DFT results

formula, symmetry, system, measured, theory, remark, result
(100) tetragonal HfNi2Si2 surface, P4/nmm, 7.4 Å thin film, -, DFT (LDA), -, WF 4.7 eV
filled skutterudite ThRu4P12, -, "neutral P vacancy, supercell of 34 atoms", -, DFT-HSE06, -, calculated energy gap between occupied and unoccupied states 0.000 eV
PtPd8, I4/mmm, "(001) surface, 5.8 Å film", -, PET-OMAD-S (machine-learned potential), -, specific surface energy 1.8 J/m2
RuCoCu, P-3m1, "(10-10) surface, 8.9 Å film", -, DFT-PBEsol, -, magnetic moment 0.6 Bohr magnetons per atom
ZrNi2Si2, I4/mmm, "V substituting for Zr, 1 in 5", -, DFT-HSE06, -, density of states N(E) averaged over approximately E_F ± 0.4 eV 0.368 states/eV per atom; spin polarization ratio near the Fermi energy 2.80 %; total magnetization of the cell 1.099 μ_B; maximum local spin moment 2.375 μ_B
tetragonal Pd6AgBi, P4/mmm, "neutral Ag-on-Bi antisite defect, supercell of 32 atoms", -, DFT-r2SCAN, -, average outward displacement of the defect's nearest neighbors -0.025 angstrom; largest host-atom relaxation distance 0.033 angstrom
Co2Ni2Si3Ge5, Cm, "neutral Ge-on-Si antisite (site 2 of 3), 36-atom cell, from the pure elements", -, DFT-PBEsol, -, ΔE_f 0.3 eV
tetragonal ordered Ba0.5Ca0.5NiSi, P4mm, "Cu on the Ni site, 1 out of 8", -, rev-vdW-DF2, -, density of states N(E) averaged over approximately E_F ± 0.4 eV 0.684 states/eV per atom
cubic MgTe, F-43m, "Si on the Te site, 1 out of 16", -, r2SCAN+D3(BJ), -, total magnetization of the cell 2 μ_B; maximum local spin moment 0.755 μ_B
La2Pd4Al3Si, P-4m2, "In substituting for Pd (site 2 of 3), 1 in 16", -, r2SCAN+SOC, -, substitution energy 1.0 eV
Ag4Zn3, I4/mmm, "neutral Zn vacancy (next to 8 Ag and 4 Zn), 35-atom cell", -, DFT-r2SCAN, -, density of states N(E) averaged over approximately E_F ± 0.4 eV 0.262 states/eV per atom
YScCu, I4mm, -, -, r2SCAN+SOC, -, density of states N(E) averaged over approximately E_F ± 0.4 eV 1.038 states/eV per atom
(100) monoclinic ordered In0.6Al0.4P0.8As0.2 surface, C2, 9.1 Å thin film, -, DFT-r2SCAN, -, specific surface energy 1.5 J/m2
AcPtI, -, two-dimensional (2D) nanosheet, -, DFT-HSE06, -, EA 4.0 eV
tetragonal Rb2CuAuCl2Br4, I4/mmm, -, -, DFT-r2SCAN, -, volume 30 Å³/atom
tetragonal Zr4TaN4, I4/m, -, -, r2SCAN+SOC, -, density of states N(E) averaged over approximately E_F ± 0.2 eV 0.281 states/eV per atom
tetragonal Pd5AuIn2, I4/mmm, "neutral Pd vacancy (next to 4 In and 8 Pd), supercell of 32 atoms", -, DFT-PBEsol, doubtful, density of states N(E) averaged over approximately E_F ± 0.4 eV 0.483 states/eV per atom
VMoP2, P-3m1, "(10-10) surface, 10.9 Å film", -, MS1, -, specific surface energy 1.7 J/m2
trigonal ordered Mg0.125Cd0.875Se0.5Te0.5, P3m1, "neutral Se-on-Te antisite defect (site 1 of 4), supercell of 48 atoms", -, DFT-PBEsol, -, calculated maximum bandgap in the neighbourhood of the Fermi energy 0.247 eV; calculated energy gap between occupied and unoccupied states 0.247 eV
(0001) trigonal ZnIr2Sn2 surface, P-3m1, 11.0 Å thin film, -, DFT-PBEsol, -, specific surface energy 0.8 J/m2
Sb2Te3, P-3m1, "sheet, 3 layers", bulk Sb2Te3 (R-3m): band gap 0.28 eV, optB88-vdW, -, calculated band gap E_g 0.4 eV
monoclinic Fe3Pt5, P2/m, "Ni on the Fe site (next to 2 Fe and 10 Pt), 1 out of 12", -, DFT-r2SCAN, -, density of states N(E) averaged over approximately E_F ± 0.4 eV 0.668 states/eV per atom; spin polarization ratio near the Fermi energy 6.88 %; total magnetization of the cell 1.87 μ_B; maximum local spin moment 3.539 μ_B
PbZrF6, -, "(110) film, about 9 Å thick, with Cl for the outermost F", -, DFT-HSE06, -, ionization potential (IP) 8.6 eV
cubic Ga3PtAg12, Im-3m, -, -, DFT-PBEsol, -, "density of states N(E) averaged over approximately E_F ± 0.4 eV 0.294 states/eV per atom; energy of mixing ΔE_mix (reference states: PtAg3 and GaAg3, both in space group Pm-3m) -10.05 meV per atom"